r²SCAN predicts that Nb6Mo5Mn (Immm) has a G of 78.6 GPa, a modulus of elasticity of 207 GPa, a transverse contraction ratio of 0.32, a ρ of 9.14 g/cm³, a bulk modulus of 192 GPa and a universal anisotropy index A^U of 0.52. r²SCAN+rVV10 predicts that AuBiSb2 (C2/m, #12) has a G of 24.4 GPa, a modulus of elasticity of 65.1 GPa, a transverse contraction ratio of 0.33, a ρ of 10 g/cm³, a bulk modulus of 63.7 GPa and a universal anisotropy index A^U of 4.8. r²SCAN predicts that La2Ni4GaP3 (P-4m2) has a G of 71.3 GPa, a modulus of elasticity of 182 GPa, a transverse contraction ratio of 0.28, a ρ of 7.16 g/cm³, a bulk modulus of 135 GPa and a universal anisotropy index A^U of 0.40. r²SCAN gives Pd3Se (Cmcm) a G of 29.6 GPa, a modulus of elasticity of 81.7 GPa, a transverse contraction ratio of 0.38, a ρ of 9.93 g/cm³, a bulk modulus of 88.3 GPa and a universal anisotropy index A^U of 2.3. When CaCO3 (R-3c) is measured, the shear modulus is 32 GPa (295 K, Voigt-Reuss-Hill average of measured elastic constants), the Young's modulus is 84 GPa (calcite, polycrystal, quasi-isotropic average), the Poisson's ratio is 0.317 (calcite), the density is 2.711 g/cm³ (calcite, 298 K) and the bulk modulus is 76.8 GPa (calcite). r²SCAN gives calcite calcium carbonate (R-3c, #167) a G of 33.7 GPa, a modulus of elasticity of 89.0 GPa, a transverse contraction ratio of 0.32, a ρ of 2.71 g/cm³, a bulk modulus of 79.3 GPa and a universal anisotropy index A^U of 1.8. r²SCAN predicts that Tb2Mg3Ni2 (Cmmm, #65) has a G of 24.5 GPa, a modulus of elasticity of 64.0 GPa, a transverse contraction ratio of 0.31, a ρ of 5.62 g/cm³, a bulk modulus of 54.6 GPa and a universal anisotropy index A^U of 2.5. r²SCAN gives TiNb6Mn2 (C2/m, #12) a G of 47.5 GPa, a modulus of elasticity of 127 GPa, a transverse contraction ratio of 0.33, a ρ of 7.81 g/cm³, a bulk modulus of 125 GPa and a universal anisotropy index A^U of 0.07. r²SCAN predicts that MnFeB2 (P21/m, #11) has a G of 183 GPa, a modulus of elasticity of 437 GPa, a transverse contraction ratio of 0.19, a ρ of 6.67 g/cm³, a bulk modulus of 234 GPa and a universal anisotropy index A^U of 0.13. r²SCAN gives Pd2Ga3 (P-3m1) a G of 44.2 GPa, a modulus of elasticity of 118 GPa, a transverse contraction ratio of 0.33, a ρ of 8.64 g/cm³, a bulk modulus of 118 GPa and a universal anisotropy index A^U of 0.28. r²SCAN+U gives MgMo2O5 (Cmcm, #63) a G of 59.5 GPa, a modulus of elasticity of 160 GPa, a transverse contraction ratio of 0.34, a ρ of 4.89 g/cm³, a bulk modulus of 164 GPa and a universal anisotropy index A^U of 0.60. r²SCAN+rVV10 predicts that AuInS2 (Pccm) has a G of 15.9 GPa, a modulus of elasticity of 40.6 GPa, a transverse contraction ratio of 0.27, a ρ of 6.56 g/cm³, a bulk modulus of 24.4 GPa and a universal anisotropy index A^U of 2.6. r²SCAN predicts that HfTa2AlC2 (P63/mmc) has a G of 155 GPa, a modulus of elasticity of 375 GPa, a transverse contraction ratio of 0.21, a ρ of 11.9 g/cm³, a bulk modulus of 216 GPa and a universal anisotropy index A^U of 0.07. r²SCAN predicts that Ta2Al3 (C2/m, #12) has a G of 94.1 GPa, a modulus of elasticity of 234 GPa, a transverse contraction ratio of 0.24, a ρ of 8.96 g/cm³, a bulk modulus of 151 GPa and a universal anisotropy index A^U of 0.86. r²SCAN gives TiZn7 (Fm-3m, #225) a G of 34.2 GPa, a modulus of elasticity of 91.9 GPa, a transverse contraction ratio of 0.34, a ρ of 7.17 g/cm³, a bulk modulus of 96.9 GPa and a universal anisotropy index A^U of 1.2. r²SCAN gives potassium selenate tellurate (K2(H6TeO6)(SeO4)) (C2/c, #15) a G of 11.3 GPa, a modulus of elasticity of 29.7 GPa, a transverse contraction ratio of 0.31, a ρ of 3.04 g/cm³, a bulk modulus of 25.9 GPa and a universal anisotropy index A^U of 2.9. r²SCAN gives La2ScPd3Sn4 (P-4m2, #115) a G of 27.2 GPa, a modulus of elasticity of 74.1 GPa, a transverse contraction ratio of 0.36, a ρ of 7.82 g/cm³, a bulk modulus of 88.5 GPa and a universal anisotropy index A^U of 0.33.